DFT results

PBEsol run on monoclinic Al7Co2Nb2Ta (Cm), +1.5% uniaxial strain along [010], other dimensions held finished: density of states within about 0.4 eV of the Fermi level = 0.673 states/eV per atom, energy relative to the unstrained cell = 3.083 meV/atom, uniaxial stress, positive in tension = 4.576 GPa
PBEsol run on L10 NiFe (P4/mmm), +2.25% uniaxial strain along [110], other dimensions held finished: net magnetic moment = 1.60 μB/atom; vs observed: unstrained Fe0.5Ni0.5 (alloy, Fm-3m): saturation moment per atom 1.56 μB (single crystal, 300 K, disordered, volume magnetization)
PET-OMat-S (machine-learned potential) run on monoclinic AgSbS2 (C2/c), started as Cc finished: volume = 24.6 Å³/atom; vs observed: volume 23.17 Å³/atom (diffraction)
HSE06 run on tetragonal Ga2AuRh2MnTi2 (P-4m2) finished: volume = 14.1 Å³/atom